Computed values

Pt2AuAl (space group P4/mbm) / DFT (r2SCAN) / V/N: 15 Å³/atom
O4 Sn1 Ti1 (space group Pmma) / r2SCAN+U, harmonic / lowest optical phonon frequency at Γ from r2SCAN+U (negative if imaginary): 48 cm^-1 / highest Γ-point phonon frequency without LO-TO splitting (r2SCAN+U): 807 cm^-1 / r2SCAN+U frequency of the lowest cell-doubling zone-boundary phonon (imaginary modes listed as negative): 35 cm^-1 / lowest phonon frequency ω_min in r2SCAN+U (negative if imaginary, otherwise set to 0): 0 cm^-1 / maximum phonon frequency (r2SCAN+U): 830 cm^-1 / ⟨ωph⟩ (r2SCAN+U): 385 cm^-1
MgBeS2 (space group I-42d) / DFT (r2SCAN) / shear modulus G: 36 GPa / Young's modulus E: 93 GPa
Al4 Co1 Pt3 (space group Im3̄m), (211) surface / DFT (r2SCAN) / surface energy: 1.6 J m⁻²
Nb5Ge4 (space group P63/mcm) / DFT (r2SCAN) / mass per unit volume: 8.44 g/cm3 / E_hull (compound itself excluded from the hull): 40 meV/atom / cohesive energy per atom: 5.76 eV/atom / D(EF): 0.53 per eV per atom
Ba2Pb4(OH)2S5 (space group C2) / vdW-DF3-opt2 / net magnetization: 0.0 Bohr magnetons per atom
Ba1 Cu3 Mn1 N3 (space group P6̄m2) / DFT (r2SCAN) / mass per unit volume: 5.96 g/cm3 / E_hull (compound itself excluded from the hull): 306 meV/atom / cohesive energy per atom: 4.02 eV/atom / D(EF): 0.15 per eV per atom
Ge1 Nb1 O6 Y1 (space group P2₁/c) / DFT (r2SCAN) / mass per unit volume: 5.58 g/cm3 / E_hull (compound itself excluded from the hull): 60 meV/atom / cohesive energy per atom: 6.35 eV/atom
O1 Zr4 (space group P6₃/mmc) / DFT (r2SCAN) / V/N: 19 Å³/atom
Al7 Ga1 Lu4 O24 Sc4 (space group P1̄) / HSE06, of the electrons alone, at long wavelengths / double refraction: 0.040
B2 ScRh / DFT (r2SCAN) / shear modulus G: 63 GPa / Young's modulus E: 167 GPa
Al7 Ga1 Mn3 Sr1 Te16 (space group P1) / hybrid DFT (HSE06) / V/N: 33 Å³/atom
cadmium orthoborate (Cd₃(BO₃)₂) (space group Pnnm), carriers: electrons / HSE06 with spin-orbit coupling where it matters, over all directions / me*: 0.39 mₑ
RbMnCoAs2 (space group I-4m2) / DFT (r2SCAN) (remark: the magnetic order is undecided) / maximum local magnetic moment: 3.32 μ_B / saturation magnetisation μ_0M_s: 0.12 T / Fermi-level spin polarization magnitude: 18 %
Ge1 H6 Ni1 O6 (space group P2₁) / r2SCAN+U (remark: the magnetic order is undecided) / maximum local magnetic moment: 1.71 μ_B / saturation magnetisation μ_0M_s: 0.21 T / energy advantage of parallel spin alignment over the best alternative arrangement: 0.0 meV per magnetic atom
Hg1 O40 Si8 Sr23 (space group P2) / DFT (r2SCAN) / heat of formation: -3.1 eV/atom
Ba7 Ga24 Ru8 (space group P4/mmm) / DFT (r2SCAN) / bulk modulus K: 79 GPa
Th2C (space group P-3m1) / DFT (r2SCAN) / shear modulus G: 37 GPa / Young's modulus E: 92 GPa
Ba2 Ca3 H12 Rb2 (space group R3̄) / an estimate of Ce³⁺'s light (PBEsol ΔSCF and a learned potential's force constants, scaled to measurement) / predicted energy of the 5d–4f luminescence of Ce³⁺: 2.06 eV
Ti3Os4Ge (space group Im-3m) / DFT-PBEsol / heat of formation: -0.5 eV/atom
Ca1 O4 Ta2 (space group P6̄m2) / hybrid DFT (HSE06) / computed direct band gap: 2.59 eV / computed SOC-corrected band gap: 1.96 eV
B2 Mn1 O6 Zr1 (space group R3̄) / r2SCAN+U / heat of formation: -2.9 eV/atom
Al7 Cu16 In8 Re1 S32 (space group P4̄) / hybrid DFT (HSE06) / V/N: 20 Å³/atom
Ag2BiCuAl4O12 (space group Immm) / DFT (r2SCAN) / bulk modulus K: 219 GPa
Bi4 Pt3 Rh3 Sn2 (space group P3̄m1) / r2SCAN+rVV10 / bulk modulus K: 136 GPa
Fe2 Ni1 O8 Si2 (space group P2₁/c) / r2SCAN+U / computed direct band gap: 2.67 eV
NaLiHfZr3N6 (space group P3112), (2-1-14) surface / DFT-PBEsol / E_vac − E_VBM: 4.0 eV
Tc1 Zr1 (space group Pm3̄m) / DFT (r2SCAN) / computed band-gap energy: 0.0 eV
Sn5 Te8 Zn2 (space group R3̄m) / DFT (r2SCAN) / heat of formation: -0.3 eV/atom
Na3 Pd13 Si2 (space group P4/mmm) / DFT (r2SCAN) / V/N: 16 Å³/atom
ScHSe (space group P-6m2) / DFT-PBEsol / net magnetization: 0.0 Bohr magnetons per atom
F5 In1 Mg1 (space group P1̄) / DFT (r2SCAN) / mass per unit volume: 4.01 g/cm3 / cohesive energy per atom: 4.40 eV/atom